DFT results

PdAu<sub>2</sub>Zn<sub>2</sub> in R-3m, (0001) biaxial strain, ε = -0.5%; MACE-MPA-0 (machine-learned potential); volume 16 Å³/atom
Ni2AgCuIn2 in P3m1, -2% biaxial strain in the (11-20) plane; GGA-PBEsol; volume 15 Å³/atom
Cu<sub>2</sub>ZnSiSe<sub>2</sub>Te<sub>2</sub> in Fmm2; GGA-PBEsol; volume 23 Å³/atom
V<sub>4</sub>WC<sub>4</sub> in I4/m; HSEsol+SOC; volume 10 Å³/atom
LaThN<sub>2</sub>I in P2<sub>1</sub>/m, at a pressure of 2 GPa; HSE; volume 25 Å³/atom
K<sub>2</sub>BaW<sub>2</sub>O<sub>8</sub> in R-3m; CHGNet 0.3.0 (machine-learned potential); volume 19 Å³/atom
wurtzite GaP in P63mc, -0.75% biaxial strain in the (11-20) plane; GFN1-xTB (tight binding); volume 22 Å³/atom [expt.: unstrained GaP (F-43m): volume 20.24 Å³/atom (diffraction)]
TaVPt<sub>2</sub>Al<sub>2</sub> in P-4m2; GGA-PBEsol; volume 17 Å³/atom
TaNb<sub>2</sub>Pd<sub>3</sub> in P4/mmm; SG4; volume 16 Å³/atom
MgZn<sub>2</sub>SSe<sub>2</sub> in I-4m2; r²SCAN; volume 23 Å³/atom
SiC in Cmmm; DFT-LDA; volume 14 Å³/atom [expt.: SiC (R3m): volume 10.33 Å³/atom (diffraction)]
Ge3Se4O2 in P1; DFT-LDA; volume 22 Å³/atom
Pb<sub>2</sub>TiNbO<sub>6</sub> in P4/mmm, (001) biaxial strain, ε = +2%; HSE; volume 13 Å³/atom
TiTaNb<sub>2</sub>W<sub>4</sub> in C2/m; BEEF-vdW; volume 17 Å³/atom
LaNb<sub>2</sub>Ru<sub>3</sub> in P4/mmm; SOGGA; volume 17 Å³/atom
rock-salt ZrN in Fm-3m, +2.4% axial strain in the [001] direction; PET-OMat-S (machine-learned potential); volume 12 Å³/atom [expt.: unstrained ZrN (Fm-3m): volume 11.99 Å³/atom (diffraction)]
In<sub>4</sub>AlP<sub>4</sub>As in Imm2, (010) biaxial strain, ε = -1.5%; r2SCANh; volume 24 Å³/atom
MgAl<sub>2</sub>Se<sub>4</sub> in I-42m; HSE; volume 25 Å³/atom
K<sub>2</sub>Li<sub>2</sub>SeTe in P4mm; PET-MAD-S 1.6 (machine-learned potential); volume 27 Å³/atom
V<sub>2</sub>Mn<sub>3</sub>Al in P4/mmm; r2SCAN+rVV10 (remark: doubtful); volume 14 Å³/atom
LaIrPt in P-6m2; GGA-PBEsol; volume 22 Å³/atom
GaBP<sub>2</sub> in R3m, (0001) biaxial strain, ε = +2%; optPBE-vdW; volume 17 Å³/atom
Cs2RbAlF6 in Fm-3m; SevenNet-l3i5 (machine-learned potential); volume 19 Å³/atom
SiGe in P-6m2, at a pressure of 6 GPa; HSE; volume 20 Å³/atom